First-principles data

formula & space group & system & method & remark & result & experiment \\
\hline
TaVW5Re & R3m & - & DFT-r2SCAN & - & volume 16 Å³ per atom & - \\
Ti$_{4}$Hg$_{3}$SrO$_{12}$ & R$\bar{3}$ & - & DFT-r2SCAN & - & bulk modulus 158 GPa & - \\
BiSr$_{5}$S$_{2}$F$_{9}$ & P4mm & - & HSE06 with spin-orbit coupling & - & band gap with spin-orbit coupling in HSE06 0.70 eV; spin splitting at the valence edge in HSE06 206 meV; linear coefficient of the valence edge's spin splitting in HSE06 3.13 eV Å; share of Rashba's pattern in the valence edge's spins in HSE06 99 %; share of the valence edge's spins on one axis in HSE06 61 %; overall share of the valence edge's spins on one axis in HSE06 50 % & - \\
Sn$_{2}$HfSe$_{4}$ & Pbam & temperature: 900, bands: hse06, carriers: electrons, doping: 19 & AMSET without the carriers' screening of phonons (r²SCAN's bands fitted to HSE06's, with spin-orbit coupling) & - & mobility of electrons at 900 K by AMSET 6 cm²/(V s); mobility of electrons at 900 K by AMSET along the second-best axis 0.0 cm²/(V s); share of polar phonons in the pure crystal's scattering of electrons at 900 K 93 %; rate at which polar phonons scatter electrons in the pure crystal at 900 K 386.7 per ps; mobility with 10¹⁹ electrons per cm³ at 900 K by AMSET 6 cm²/(V s); conductivity with 10¹⁹ electrons per cm³ at 900 K by AMSET 9 S/cm & - \\
ZnBa$_{2}$N$_{2}$ & I4/mmm & - & perturbation theory (r²SCAN) & - & electronic permittivity, as AMSET was given it 6.4 & - \\
magnesiochromite (Cr$_{2}$MgO$_{4}$) & - & (311) face & DFT-r2SCAN & - & surface energy 2.0 J/m² & - \\
RbRuOF5 & P1 & - & optB86b-vdW & - & volume 16 Å³ per atom & - \\
HgGa2SiP4 & I-42m & - & DFT-HSE06 & - & calculated band gap 2.1 eV & - \\
ZnMoO4 & I-4 & - & DFT-r2SCAN & - & magnetic moment 0.0 μB per atom & - \\
Nb2MoAl & P42/mmc & - & DFT-r2SCAN & - & formation energy -0.2 eV per atom & - \\
Ti3Nb2Al & P-3m1 & - & DFT-r2SCAN & the magnetic order is undecided & magnetic moment 0.0 μB per atom & - \\
BaCaSi & P4/nmm & gap: HSE06, wavelength: 365, period: 100, width: 30, height: 150 & Meep, on r²SCAN with the gap of HSE06 & - & wire-grid extinction ratio at 365 nm 29.2 dB; wire-grid transmittance at 365 nm 65 % & - \\
SnMgLi$_{2}$Se$_{4}$ & I$\bar{4}$m2 & - & r²SCAN+rVV10 & - & magnetic moment 0.0 μB per atom & - \\
Ti2Mo2C3 & C2/m & - & DFT-r2SCAN & - & bulk modulus 238 GPa & - \\
In$_{6}$Er$_{7}$Tl$_{3}$O$_{24}$ & R$\bar{3}$ & - & DFT-r2SCAN & - & bulk modulus 157 GPa & - \\
CsSnSb & Pnma & (102) surface & DFT-r2SCAN & - & surface energy 0.1 J/m² & - \\
cubic TiO$_{2}$ & Fm$\bar{3}$m & - & DFT-r2SCAN & - & shear modulus 97 GPa; Young's modulus 260 GPa & TiO2 (phase not stated): shear modulus 111 GPa; TiO2 (rutile, P42/mnm): Young's modulus 283 GPa (ceramic) \\
(001)-oriented NiScHo surface & Pnma & no spin & DFT-r2SCAN & - & work function 2.7 eV & - \\
MnBiPbO$_{4}$ & Pc & - & r²SCAN+U & - & largest atomic moment 3.38 μB; magnetisation 0.41 T; lead of parallel spins over the best other order 3 meV per magnetic atom & - \\
Cu3Mg4Hg4Ga3Te14 & C222 & - & DFT-r2SCAN & - & bulk modulus 44 GPa & - \\
Sr$_{2}$LaBiAlO$_{4}$ & P4/nmm & - & r²SCAN, for the best-conducting or the mean polarisation & - & energy of the lowest plasmon for the best-conducting or the mean polarisation 2.04 eV & - \\
Li$_{3}$Se$_{4}$ & C2 & - & r²SCAN+rVV10 with the gap of HSE06, with independent particles & - & film's extinction coefficient k at 193 nm 0.96; film's refractive index n at 193 nm 2.25 & - \\
YMg2 & I4/mmm & - & DFT-r2SCAN & - & formation energy -0.1 eV per atom & YMg2 (P63/mmc): formation enthalpy -36.01 kJ/mol, or -0.1244 eV/atom (calorimetry) \\
Sc6IrO12 & R-3 & - & DFT-r2SCAN & - & free path beyond which half of the heat is carried at 300 K by the Boltzmann equation in r2SCAN 51.8 nm; share of the heat-carrying phonons' scattering that is by four-phonon collisions at 300 K by the Boltzmann equation in r2SCAN 15.5 %; ratio of the lattice thermal conductivity to the linear expansion at 300 K in r2SCAN 0.93 MW/m & - \\
Ga4BiSb3 & P-43m & - & DFT-r2SCAN & - & volume 30 Å³ per atom & - \\
WO3 & P63/m & - & r²SCAN+U & - & density 6.24 g/cm³; energy above competing phases 138 meV/atom & WO3 (P21/c): density 7.16 g/cm³ (specific gravity) \\
LiZrSe2 & P63/mmc & - & DFT-r2SCAN & - & bulk modulus 58 GPa & - \\
RhBiSe & P2$_{1}$3 & temperature: 300 & Boltzmann equation in r²SCAN+rVV10 & - & mean lattice thermal conductivity at 300 K by the Boltzmann equation in r2SCAN 12.07 W/(m K); lattice thermal conductivity in its worst direction at 300 K by the Boltzmann equation in r2SCAN 12.07 W/(m K); ratio of the best direction's lattice thermal conductivity to the worst's at 300 K by the Boltzmann equation in r2SCAN 1.00; mean width of the phonons, as a share of their frequency, at 300 K by the Boltzmann equation in r2SCAN 0.31 %; share of the lattice thermal conductivity that is tunnelling between modes at 300 K by the Boltzmann equation in r2SCAN 0.58 % & - \\
BiBeCs$_{4}$Sb & R3m & temperature: 300 & r²SCAN+rVV10 & - & lattice thermal conductivity along c at 300 K by the Boltzmann equation in r2SCAN 0.47 W/(m K) & - \\
TaBeB & I-4m2 & (112) surface & DFT-r2SCAN & - & work function 4.6 eV & - \\
(10$\bar{1}$7)-oriented CrAgS$_{2}$ surface & R3m & - & DFT-r2SCAN & - & surface energy 0.7 J/m² & - \\
Cs4GeSe4 & P-43n & temperature: 300 & Boltzmann equation in r²SCAN+rVV10 & - & mean lattice thermal conductivity at 300 K by the Boltzmann equation in r2SCAN 0.42 W/(m K); lattice thermal conductivity in its worst direction at 300 K by the Boltzmann equation in r2SCAN 0.42 W/(m K); ratio of the best direction's lattice thermal conductivity to the worst's at 300 K by the Boltzmann equation in r2SCAN 1.00; mean width of the phonons, as a share of their frequency, in r2SCAN with dispersion forces at 300 K 5.3 %; share of the lattice thermal conductivity that is tunnelling between modes in r2SCAN with dispersion forces at 300 K 43 % & - \\